First-principles data

formula & symmetry & system & functional & remark & result & measured \\
\hline
ordered Zr$_{0.5}$Ti$_{0.5}$H & No. 47 & - & RPBE & - & formation energy per atom -0.3 eV atom⁻¹ & - \\
YAlO$_{3}$ (yttrium aluminum oxide) & No. 155 & - & r2SCAN meta-GGA & doubtful & orientationally averaged effective hole mass (harmonic average) 1.702 mₑ & - \\
ordered GaSe$_{0.75}$S$_{0.25}$ & No. 156 & -1% equibiaxial strain in (0001) & HSE06@PBE & - & calculated lowest direct bandgap 1.892 eV & - \\
LaInN$_{2}$ (lanthanum indium nitride) & No. 123 & - & DFT (PBEsol) & - & near-Fermi-level density of states (DOS, window half-width ≈ 0.2 eV) 0.344 states/eV per atom; average electron speed at the Fermi level 3.033 10⁵ m/s & - \\
WNiSi$_{4}$ (tungsten nickel silicide) & No. 12 & - & DFT (PBEsol) & doubtful: it includes the strain energy of another functional's geometry & formation energy per atom -0.3 eV atom⁻¹ & - \\
Hf$_{2}$Ta$_{3}$C$_{5}$ (hafnium tantalum carbide) & No. 166 & pressure: 4.5 GPa & DFT (PBE) & - & ΔV/V$_{0}$ -1.498 % & - \\
intermetallic PtCu & No. 156 & - & r2SCAN meta-GGA & - & formation energy per atom -0.1 eV atom⁻¹ & - \\
intermetallic Ni$_{3}$Al$_{4}$ & No. 12 & - & DFT (PBE) & - & atomic volume 14 Å^3/atom & - \\
CuAu-ordered Ga2AsP & P-4m2 & -4.5% biaxial strain in the (001) plane, other dimensions held & PBE+D3(BJ) & - & orientationally averaged effective hole mass (harmonic average) 0.173 mₑ; strain energy 53.81 meV per atom; mean in-plane normal stress in the tension-positive convention -9.623 GPa & - \\
NaBiZr$_{2}$O$_{6}$ (sodium bismuth zirconium oxide) & No. 123 & - & HSE06@PBE & - & calculated lowest direct bandgap 3.931 eV & - \\
KTiH$_{3}$ (potassium titanium hydride) & No. 221 & - & LDA (VWN) & not the ground state & total magnetic moment per atom 0.0 μB per atom & - \\
ordered Ge$_{0.5}$Si$_{0.5}$OS & No. 5 & sheared by +0.75% between the [010] and [100] axes & DFT (PBEsol) & - & strain energy 0.107 meV per atom; shear stress σ$_{s}$ 0.244 GPa & - \\
BaSrHf2O6 & P4/mmm & +1.6% biaxial strain in the (110) plane & RPBE & - & strain energy 6.351 meV per atom; mean in-plane normal stress in the tension-positive convention 4.624 GPa & - \\
ordered Si$_{0.5}$Ge$_{0.5}$ZrO$_{4}$ & No. 25 & pressure: 2 GPa & PBE+D3(BJ) & - & atomic volume 10 Å^3/atom & - \\
InAlS3 & P63/mmc & -1% uniaxial strain along [11-20] & DFT-LDA & - & atomic volume 20 Å^3/atom & - \\
ordered Sr$_{0.5}$Ca$_{0.5}$RuO$_{3}$ & No. 121 & under uniaxial strain of +3% in the [110] direction & r2SCAN+D3(BJ) & - & total magnetic moment per atom 0.4 μB per atom & - \\
VSn2S6 & P-3m1 & +2% biaxial strain in the (0001) plane & PBE+D3(BJ) & - & strain perpendicular to the (0001) plane -2.071 % & - \\
ordered PbS$_{0.25}$Se$_{0.75}$ & No. 166 & - & DFT (PBEsol) & - & calculated band gap 0.2 eV & - \\
Hf$_{2}$NbTi$_{5}$Si$_{8}$ (hafnium niobium titanium silicide) & No. 25 & - & r2SCAN meta-GGA & - & formation energy per atom -0.5 eV atom⁻¹ & - \\
InGaN2 & P-4m2 & +0.5% biaxial strain in the (001) plane & HSE06@PBE & - & calculated lowest direct bandgap 1.340 eV & In0.5Ga0.5N (alloy, wurtzite, P63mc): band gap 1.75 eV (film, 295 K, optical absorption) \\
Al2PAs & R3m & - & DFT (PBE) & doubtful: it includes the strain energy of another functional's geometry & relative energy vs. P$\bar{4}$m2 ordering 1.769 meV per atom & - \\
Cr3SiO8 & Pmmm & - & DFT (PBE) & - & near-Fermi-level density of states (DOS, window half-width ≈ 0.4 eV) 0.312 states/eV per atom; spin polarization around the Fermi energy 99.41 %; maximum local spin moment 1.761 μB & - \\
ordered Ga$_{0.5}$Al$_{0.5}$N & No. 156 & P3m1 ordered phase, 12% dissimilar pairs & DFT (PBE) & - & density 4.626 g/cc; mean nearest-neighbour distance 1.926 Å; lattice parameter a 3.173 Å; lattice parameter c 20.54 Å & - \\
w-BN & P63mc & +3% uniaxial strain along [0001], other dimensions held & MACE-MPA-0+D3(BJ) (machine-learned potential) & - & strain energy 15.25 meV per atom; longitudinal stress in uniaxial tension (+) or compression (−) 26.84 GPa & - \\
TiSi$_{2}$O$_{6}$ & No. 5 & -3% equibiaxial strain in (001) & CHGNet 0.3.0 (machine-learned potential) & - & atomic volume 15 Å^3/atom & - \\
GaAlPBi & No. 46 & - & DFT (PBE) & - & formation energy per atom -0.1 eV atom⁻¹ & - \\
KLaCr$_{2}$O$_{6}$ (potassium lanthanum chromium oxide) & No. 123 & pressure: 4 GPa & PET-OMat-S (machine-learned potential) & without LO-TO splitting & highest phonon wavenumber at q = 0 (without LO–TO splitting) 542 cm⁻¹ & - \\
WMoTe4 & Pmma & -1% uniaxial strain along [001] & rVV10 & - & lowest zone-center optical phonon frequency (negative if imaginary) 21.68 cm⁻¹ & - \\
HfGeSi$_{2}$O$_{8}$ & No. 119 & +1.6% equibiaxial strain in (001) & PBE0@PBE & - & calculated band gap 3.5 eV & - \\
Pb$_{2}$ZrGeN$_{4}$ & No. 8 & - & HSE06 hybrid DFT & - & calculated lowest direct bandgap 2.964 eV & - \\
La2ScAlSe6 & P4/mmm & - & mBJ & doubtful & orientationally averaged effective hole mass (harmonic average) 0.652 mₑ & - \\
ordered Sc$_{0.5}$In$_{0.5}$N & No. 156 & - & DFT-LDA & - & average ε$_{∞}$ 6.893 & - \\